Calculated properties

r2SCAN run on Ca2PdIrIn (#47), 1 + 1 superlattice finished: ρ_calc = 7.258 g cm⁻³, average nearest-neighbor distance = 2.806 angstrom, lattice parameter a = 4.360 angstrom, unit-cell parameter b = 5.879 angstrom, lattice parameter c = 8.812 angstrom, average bond length from Ir to its 3 closest atoms = 2.671 angstrom
PET-MAD-S 1.6 (machine-learned potential) run on Zr2CuAs2 (#194) finished: formation energy per atom = -0.97 eV/atom
r2SCAN run on Eu2HFCl2 (P-4m2), 1 + 1 superlattice finished: largest local magnetic moment (spin contribution) = 6.589 μ_B
OFR2 run on Ag2SnAsP (#13), 2 + 2 superlattice (remark: doubtful: the k-mesh, or the interpolation on it, may be too coarse) finished: near-Fermi-level density of states (DOS, window half-width ≈ 0.4 eV) = 0.386 states/eV per atom
MS2 run on V4Pt (R-3m) (remark: doubtful: it includes the strain energy of another functional's geometry) finished: formation energy per atom = -0.31 eV/atom
r²SCAN+D3(BJ) run on CaMgSbI, two-dimensional structure, two layers, parallel, I over Ca finished: computed minimum direct energy gap = 2.631 eV
OFR2 run on BaSrFeRuO6 (#166), 2 + 2 superlattice (remark: doubtful: it includes the strain energy of another functional's geometry) finished: formation energy per atom = -2.03 eV/atom
WC run on AlGaTe3 (#44), 1 + 1 superlattice finished: hole effective mass mh* harmonically averaged over directions = 0.291 m_e
PET-OMat-S (machine-learned potential) run on Sr2MnZnO2SeS (#156), 1 + 1 superlattice finished: bulk modulus K = 56 GPa
TASK run on PbAt2, two-dimensional structure, two layers, parallel, At over a deeper At finished: E_vac − E_CBM = 2.96 eV
rev-vdW-DF2 run on Ge4SeSTe2 (#6), 1 + 1 superlattice (remark: doubtful: the cells may differ in a second way, such as a distortion that only some of them made, so their differences needn't come from the stated change) finished: computed band gap Eg = 0.19 eV
PBEsol run on RbCsKCu3P2 (#166), 2 + 2 superlattice finished: bulk modulus K = 26 GPa
MGGAC run on Cr6SnGe (#164), 2 + 2 superlattice finished: computed band gap Eg = 0.00 eV
PET-OMat-S (machine-learned potential) run on Cs4Cd4P2BiSb (P4mm), 1 + 1 superlattice finished: bulk modulus K = 14 GPa
r²SCAN-L run on LaPdAlGa (#38), 1 + 1 superlattice (remark: doubtful: it includes the strain energy of another functional's geometry) finished: formation energy per atom = -0.78 eV/atom
r²SCAN+rVV10 run on Sc2NiRuGa2 (#51), 2 + 2 superlattice finished: formation energy per atom = -0.63 eV/atom
HSEsol run on LaScZr2P4 (#10), 1 + 1 superlattice finished: computed band gap Eg = 0.00 eV
HISS run on Fe3CuSb4Te4 (#6) (remark: not the ground state) finished: largest local magnetic moment (spin contribution) = 2.892 μ_B
PBEsol run on AgInS2 (R3m) finished: formation energy per atom = -0.35 eV/atom
MACE-MPA-0 (machine-learned potential) run on Zr3Ti3CN2 (P31m), 1 + 1 superlattice finished: mean atomic volume = 14.6 Å³ per atom
PBEsol run on Cu3Ag3Al2 (#25), 1 + 1 superlattice finished: transverse sound velocity vt of the polycrystalline aggregate = 2.274 km/s, Debye temperature (elastic) = 314.4 K
LDA run on Ag2SiTeSe2 (#36) finished: mean atomic volume = 24.9 Å³ per atom
PBEsol run on WSiO4 (#109) finished: mean atomic volume = 9.4 Å³ per atom
r2SCAN run on FeNi4 (#87) finished: magnetic moment per atom = 1.14 μB per atom [measured: Fe0.2Ni0.8 (alloy, Fm-3m): saturation moment per atom 1.06 μB (magnetization below 5 K)]